With PBEsol+D3(BJ), we obtain for ordered Mg0.5Zn0.5Se (No. 160) (under an applied pressure of 4.5 GPa) a V/N of 22.0 Å³ per atom.
Calculations on RuAl2 intermetallic (No. 164) with PBEsol (remark: doubtful: differences from other cells or methods may come from unequal k-meshes, smearings or other settings) yield a lowest zone-center optical phonon frequency (negative if imaginary) of 171.4 1/cm.
Calculations on ordered GaP0.75As0.25 (No. 38) (under an applied pressure of 6 GPa) with PBE+D3 yield an electron effective mass m* of 0.34 m₀.
Calculations on HfGe3O8 (No. 38) with PBEsol yield a ΔE_f of -2.00 eV per atom.
With LDA, we obtain for TlAl2CP (No. 99) (remark: without LO-TO splitting) a highest-frequency Γ mode without LO–TO splitting of 629 1/cm.
With LDA, we obtain for VCoNiSi3 (R3m) a D(E) averaged from about 0.4 eV below to about 0.4 eV above E_F of 0.573 states/eV per atom.
Calculations on the thorium indium telluride ThInTe (No. 129) with PET-OMat-S (machine-learned potential) yield an elastic modulus C44 of 31.89 GPa, a Hill-averaged Poisson ratio of 0.302, a polycrystalline P-wave velocity of 3.447 km/s, an aggregate shear-wave velocity V_S of 1.837 km/s and a θ_D^el of 196.4 K.
Calculations on the zinc hafnium oxide ZnHfO3 (No. 161) (+1% (11-20) biaxial strain) with PBEsol yield a calculated lowest direct bandgap of 3.371 eV.
With revTPSS, we obtain for β-nickel monoaluminide an elastic modulus C44 of 135.2 GPa, a Hill-averaged Poisson ratio of 0.300, a polycrystalline P-wave velocity of 6.824 km/s, an aggregate shear-wave velocity V_S of 3.650 km/s and a θ_D^el of 534.6 K. As measured, it has a C44 of 112.1 GPa (single crystal) and a Poisson's ratio of 0.31 (single crystal, aggregate average of measured single-crystal constants).
Calculations on the titanium nickel germanide TiNiGe (No. 62) with PBE yield a maximum spin magnetic moment on a single atom of 0.000 Bohr magnetons.
With PET-OMat-S (machine-learned potential), we obtain for ruthenium ditelluride (RuTe2) (No. 205) a V/N of 22.4 Å³ per atom. Experimentally, RuTe2 (Pa-3) has a volume of 21.75 Å³/atom (diffraction).
With LDA, we obtain for ScRh3Co3P4 (Pm) (remark: doubtful: it includes the strain energy of another functional's geometry) a ΔE_f of -0.92 eV per atom.